[DFT (LDA)] hexagonal ZnTe in P63mc: hole mass (harmonic mean over directions) = 0.192 m_e [measured: ZnTe (phase not stated): hole mass = 0.6 m_e (directional geometric average mass)]
[DFT (r2SCAN)] rock-salt CaO in Fm-3m, -2.4% biaxial strain in the (110) plane: volume = 13.3 Å³ per atom [measured: unstrained CaO (Fm-3m): volume = 13.97 Å³/atom (293 K, diffraction)]
[PET-OMAD-S (machine-learned potential)] WNb2Mo4 in R3m: elastic constant C44 = 19.04 GPa, Poisson's ratio (Hill average) = 0.439, longitudinal speed of sound in a polycrystal = 4.864 km/s, transverse speed of sound in a polycrystal = 1.607 km/s, elastic Debye temperature = 214.2 K
[RPA@r2SCAN] KCoO2 (potassium cobalt oxide) in P63/mmc (remark: doubtful: it includes the strain energy of another functional's geometry): formation energy = -1.36 eV per atom
[DFT (r2SCAN)] Y6Al3O2 (yttrium aluminum oxide) in I4/mmm: volume = 23.5 Å³ per atom
[DFT (PBEsol)] Ag3Zn2F7 (silver zinc fluoride) in I4/mmm: hole mass (harmonic mean over directions) = 3.596 m_e
[PBEsol+D3] Mg7In in P-6m2 (remark: doubtful: it includes the strain energy of another functional's geometry): formation energy = -0.06 eV per atom
[DFT (PBEsol)] TaMoN2 (tantalum molybdenum nitride) in P-6m2: bulk modulus = 365 GPa
[MACE-MPA-0 (machine-learned potential)] Ti3Co2PdSi3 (titanium cobalt palladium silicide) in Amm2 (remark: without LO-TO splitting): highest zone-center phonon frequency = 401 cm⁻¹
[SevenNet-0+D3(BJ) (machine-learned potential)] 2H β-GaSe, uniaxial strain ε = -1% along [0001]: volume = 24.6 Å³ per atom [measured: unstrained GaSe (P63/mmc): volume = 24.13 Å³/atom (diffraction)]
[PET-OMAD-S (machine-learned potential)] In3AlP2Sb2 in Amm2: volume = 28.3 Å³ per atom
[r2SCAN+D3(BJ)] Co2S (cobalt sulfide) in Cmcm: longest distance from S to its first shell of neighbours = 2.161 Å
[rVV10] C5H13Cl3N2Cd in P21: formation energy = -0.41 eV per atom
[DFT (r2SCAN)] SrCuSi2 in Cmcm: volume = 19.2 Å³ per atom
[DFT (LDA)] MgBe2S3 (magnesium beryllium sulfide) in Cc: calculated band gap = 3.10 eV
[hybrid DFT (HSE06)] LiAu2Al intermetallic in Fm-3m: formation energy = -0.56 eV per atom
[DFT (PBEsol)] Pd4Ni5 intermetallic in I4/m: volume = 12.6 Å³ per atom
[TPSS] RbCd4Bi3 intermetallic in P4/mmm: volume = 33.4 Å³ per atom
[OFR2] RhNiZnGa intermetallic in F-43m, ε_biax = +3.6% in the (110) plane: volume = 12.9 Å³ per atom
[DFT (PBEsol)] TaMoRu2Ni2Si6 in Cm: density of states within about 0.4 eV of the Fermi level = 0.428 states/eV per atom
[rVV10] Sn2CdO2I2 in C2/m (remark: without LO-TO splitting): highest zone-center phonon frequency = 404 cm⁻¹
[DFT (r2SCAN)] Cr3CP in Cmcm, (100)-layered antiferromagnetic order: calculated band gap = 0.00 eV
[DFT (LDA)] ScVFe2C in P4/mmm: volume = 11.2 Å³ per atom
[DFT (r2SCAN)] In6AlSb7 (indium aluminum antimonide) in R3m: volume = 34.4 Å³ per atom
[DFT (r2SCAN)] Zr3MoSe6 in R-3: volume = 22.6 Å³ per atom
[DFT (r2SCAN)] VMoBr6 in R-3: net magnetic moment = 0.62 μB per atom
[r2SCAN+D3(BJ)] LiCdI3 (lithium cadmium iodide) in C2/m: formation energy = -1.17 eV per atom
[DFT (r2SCAN)] Ag2ScAsSe4 in Imma: formation energy = -0.66 eV per atom
[rMGGAC] MgLaIrGe2 (magnesium lanthanum iridium germanide) in I-4m2, uniaxial strain ∥ [001]: +3.6%, transverse dimensions constant: density of states within about 0.2 eV of the Fermi level = 0.425 states/eV per atom
[rVV10] MnGeBr4 in C2/m, at the lattice parameters of MnGeCl4: shear modulus (Hill average) = 19.10 GPa, Young's modulus (Hill average) = 51.46 GPa, largest spin moment on one atom = 4.433 μB, Poisson's ratio (Hill average) = 0.347
[vdW-DF3-opt1] Ba3Nb2SnO9 in P-3m1: density of states within about 0.4 eV of the Fermi level = 0.291 states/eV per atom
[DFT (r2SCAN)] SrTeSe2 in P4mm: volume = 29.4 Å³ per atom